ordered In0.5Ga0.5S (space group Pmn21), (100) surface, 9.4 Å thin film by r2SCAN -> valence band maximum below the vacuum level 5.88 eV
K2CdSe2O6 (space group R-3m) by rSCAN -> computed max. energy gap near E_F 4.499 eV, computed occupied-unoccupied gap 4.499 eV; vs expt.: band gap 4.77 eV (powder, UV-vis diffuse reflectance)